Computed values

ZrTiSiN (space group R3m); LDA; density of states within about 0.2 eV of the Fermi level: 0.521 states/eV per atom; mean Fermi velocity: 4.815 10⁵ m/s
Ga2TeS (space group No. 166); RPBE (remark: doubtful: it includes the strain energy of another functional's geometry); energy of formation: -0.16 eV/atom
Ru4GeSi3 (space group Pm); PBEsol; mean distance from the Ru site to its 10 nearest neighbours: 2.650 Å
BaCuRuAs2 (space group No. 119), biaxial ε∥ = +1.5%, (001) plane; PBE; volume: 22.0 Å³/atom
Zr2Se3S3, sheet, in-plane strain: +1%, biaxial; LDA (remark: doubtful); ionization energy: 5.43 eV
SnGe2 (space group No. 156); PBEsol; energy of formation: 0.07 eV/atom
B2AlP3 (space group P3m1); MACE-MPA-0 (machine-learned potential); energy of formation: -0.24 eV/atom
HfZrNb2O8 (space group P-4m2), -1.5% biaxial strain in the (001) plane; PBE; lattice constant a: 3.532 Å; lattice constant c: 10.41 Å; density: 7.461 g/cm³; mean distance to the nearest neighbour: 2.039 Å; shortest distance from Nb to its first shell of neighbours: 2.025 Å; longest distance from Nb to its first shell of neighbours: 2.028 Å
Pb4SSe3 (space group No. 25); LDA (remark: doubtful); volume: 26.4 Å³/atom
SnCuO2 (space group No. 99); optB88-vdW; lowest optical phonon at the zone centre (negative if imaginary): 154.3 cm⁻¹
wurtzite aluminum phosphide (space group No. 186), uniaxial [1-100] strain of +2%; PBEsol; lowest optical phonon at the zone centre (negative if imaginary): 98.66 cm⁻¹; mean electronic relative permittivity: 8.410; long-wavelength refractive index (mean over directions): 2.900; vs experiment: unstrained AlP (F-43m): electronic permittivity 7.54; unstrained AlP (zincblende, F-43m): refractive index 3 (at 500 nm)
B4P2AsSb (space group No. 25), uniaxial [001] strain of +2%; MACE-MPA-0 (machine-learned potential); lowest optical phonon at the zone centre (negative if imaginary): 104.6 cm⁻¹
NdSn2Pb (space group No. 123); LAK; net moment: 0.92 μB/atom
TiNbN2 (space group No. 25); PBEsol; calculated band gap: 0.00 eV
RbMgBO3 (space group No. 194); PBE0@PBE; calculated band gap: 6.86 eV
InAl2NP2 (space group No. 156), using the GaAl2NP2 cell parameters; PBE0 (remark: doubtful: the run may have ended in a false, metastable or unconverged electronic or spin state); calculated band gap: 0.36 eV
matlockite-type BaFI (space group No. 129), uniaxial [110] strain of -0.75%; r2SCAN (remark: without LO-TO splitting); top optical phonon: 249 cm-1
Fe3Co2Ni (space group No. 123), biaxial ε∥ = -3%, (001) plane; MEAM (force field); volume: 11.6 Å³/atom
W2Mo2S5Se3 (space group No. 6); GLLB-SC; mean electron mass: 0.65 m_e
Sn3Ge5 (space group No. 156), [11-20] axis strained by +2.25%, remaining dimensions unchanged; MACE-MPA-0 (machine-learned potential); energy relative to the unstrained cell: 3.322 meV/atom; uniaxial stress, positive in tension: 1.650 GPa
Ba2LaRuO6 (space group R-3); r2SCAN (remark: not the ground state); volume: 15.7 Å³/atom; vs experiment: Ba2LaRuO6 (P-1): volume 15.59 Å³/atom (diffraction)
alpha-cobalt (space group No. 194), [0001] axis strained by +2%, remaining dimensions unchanged; PBEsol; mean distance to the nearest neighbour: 2.453 Å; shortest distance from Co to its first shell of neighbours: 2.453 Å; longest distance from Co to its first shell of neighbours: 2.468 Å
CaFCl (space group No. 129), biaxial ε∥ = -1.5%, (001) plane; optB88-vdW; mean electron mass: 0.76 m_e
W3GaN (space group No. 221), uniaxial [001] strain of -2.4%; PET-OMat-S (machine-learned potential); energy relative to the unstrained cell: 13.26 meV/atom; uniaxial stress, positive in tension: -12.71 GPa
chalcopyrite zinc silicon phosphide; r2SCAN; elastic Debye temperature: 519.1 K; vs experiment: Debye temperature 445.2 K (calorimetric, extrapolated to 0 K)
WMoS4 (space group R3m); PBE+D3(BJ); lattice constant a: 3.154 Å; lattice constant c: 36.07 Å; density: 6.539 g/cm³; mean distance to the nearest neighbour: 2.403 Å; shortest distance from S to its first shell of neighbours: 2.399 Å; longest distance from S to its first shell of neighbours: 2.407 Å
HfSn2SiO8 (space group Pmmm), -1% biaxial strain in the (001) plane; r2SCAN; longest distance from Hf to its first shell of neighbours: 2.024 Å; strain normal to the (001) plane: 0.338 %
MnFeP (space group No. 129); PET-OMat-S (machine-learned potential); shear modulus (Hill average): 89.81 GPa; Young's modulus (Hill average): 226.2 GPa; elastic constant C11: 288.4 GPa; elastic constant C12: 68.77 GPa; elastic constant C13: 106.4 GPa; elastic constant C33: 271.0 GPa
Sn3S2Se (space group No. 164); PBEsol; density: 5.632 g/cm³; mean distance to the nearest neighbour: 2.892 Å; lattice constant a: 4.111 Å; lattice constant c: 10.05 Å; mean distance from the Sn site to its 6 nearest neighbours: 2.906 Å
PrCo4P12 (space group No. 204); PBE; lattice constant a: 7.823 Å
GaAlPSb (space group No. 25); PBE; lattice constant a: 4.137 Å; lattice constant b: 4.143 Å; lattice constant c: 5.879 Å; density: 4.110 g/cm³; mean distance to the nearest neighbour: 2.491 Å
BaSrPt2O6 (space group No. 187); r2SCAN; volume: 14.8 Å³/atom